- SnGeSi2O8 (Pm): SevenNet-l3i5+D3(BJ) (machine-learned potential) Voigt–Reuss–Hill shear modulus 141.6 GPa, Young's modulus (Voigt–Reuss–Hill average) 356.0 GPa
- YGe2NbO8 (I-4): SevenNet-l3i5 (machine-learned potential) Voigt–Reuss–Hill shear modulus 64.73 GPa, Young's modulus (Voigt–Reuss–Hill average) 174.1 GPa, C11 334.6 GPa, C12 157.6 GPa, C13 124.0 GPa, C33 238.5 GPa
- NbFeN2 (P-4m2): PET-OMat-S (machine-learned potential) Voigt–Reuss–Hill shear modulus 24.17 GPa, Young's modulus (Voigt–Reuss–Hill average) 66.49 GPa, C11 131.6 GPa, C12 37.95 GPa, C13 81.45 GPa, C33 176.9 GPa
- SnSi5C6 (P3m1): SevenNet-0 (machine-learned potential) Voigt–Reuss–Hill shear modulus 102.9 GPa, Young's modulus (Voigt–Reuss–Hill average) 260.5 GPa, C11 318.1 GPa, C12 116.9 GPa, C13 105.8 GPa, C33 381.0 GPa
- GeSn5N8 (R-3m): PET-MAD-S 1.6 (machine-learned potential) Voigt–Reuss–Hill shear modulus 107.0 GPa, Young's modulus (Voigt–Reuss–Hill average) 269.7 GPa, C11 360.6 GPa, C12 113.8 GPa, C13 90.54 GPa, C33 379.1 GPa
- SbTaF8 (Cmmm): PET-MAD-S 1.6+D3(BJ) (machine-learned potential) Voigt–Reuss–Hill shear modulus 19.00 GPa, Young's modulus (Voigt–Reuss–Hill average) 47.84 GPa, isotropic Poisson ratio (VRH) 0.259
- AlN (F-43m): PBEsol Voigt–Reuss–Hill shear modulus 120.2 GPa, Young's modulus (Voigt–Reuss–Hill average) 300.6 GPa, energy relative to wurtzite 22.27 meV/atom, isotropic Poisson ratio (VRH) 0.251, empirical-model Hv 18.14 GPa; vs expt.: AlN (P63mc): shear modulus = 127 GPa (typical polycrystalline ceramic, density 3.23 g/cm3), Young's modulus = 340 GPa (98% AlN ceramic), Knoop hardness = 1230 kgf/mm² (100 g load); AlN (hexagonal, P63mc): Poisson's ratio = 0.25 (ceramic)
- Al2TeO6 (P42/mnm): MACE-MPA-0 (machine-learned potential) Voigt–Reuss–Hill shear modulus 116.5 GPa, Young's modulus (Voigt–Reuss–Hill average) 293.8 GPa, C11 267.3 GPa, C12 148.9 GPa, C13 147.7 GPa, C33 484.2 GPa
- RbKZn2F6 (P4/mmm): SevenNet-l3i5 (machine-learned potential) Voigt–Reuss–Hill shear modulus 34.48 GPa, Young's modulus (Voigt–Reuss–Hill average) 88.89 GPa, C11 118.4 GPa, C12 46.64 GPa, C13 46.02 GPa, C33 117.9 GPa
- In3Ga5TeSe7 (Cm): MACE-MPA-0+D3(BJ) (machine-learned potential) Voigt–Reuss–Hill shear modulus 18.41 GPa, Young's modulus (Voigt–Reuss–Hill average) 46.61 GPa, isotropic Poisson ratio (VRH) 0.266
- Ga5P2As2Sb (Cm): PET-OMAD-S+D3(BJ) (machine-learned potential) Voigt–Reuss–Hill shear modulus 37.71 GPa, Young's modulus (Voigt–Reuss–Hill average) 96.18 GPa
- cubic GeTe: PBE Voigt–Reuss–Hill shear modulus 42.15 GPa, Young's modulus (Voigt–Reuss–Hill average) 98.62 GPa, C11 151.5 GPa, C12 -1.09 GPa, C44 27.70 GPa; vs expt.: GeTe (R3m): shear modulus = 20 GPa (resonant ultrasound spectroscopy at room temperature), Young's modulus = 50.9 GPa (resonant ultrasound spectroscopy at room temperature)